formula	symmetry	case	measured	functional	mean atomic volume [Å^3/atom]
LuEr2Mn2Si3	Cmcm	-	-	DFT (PBE)	18
In5PAs4	I-4	-1% biaxial strain in the (001) plane	-	DFT (PBEsol)	27
GeSi3	P3m1	-	-	DFT (PBEsol)	21
zincblende gallium antimonide	-	+1% uniaxial strain along [001]	-	MACE-MPA-0 (machine-learned potential)	30
GeSi7	P-43m	-	-	Tersoff (force field)	20
AuInO2	P6_3/mmc	-	-	PET-OMat-S (machine-learned potential)	15
Co3O4	Fd-3m	at 4.5 GPa	Co3O4 (Fd-3m) at ambient pressure: volume 9.37 Å³/atom (diffraction)	DFT (PBE)	9
defect chalcopyrite cadmium gallium selenide	-	-	volume 25.28 Å³/atom (diffraction)	DFT-LDA	25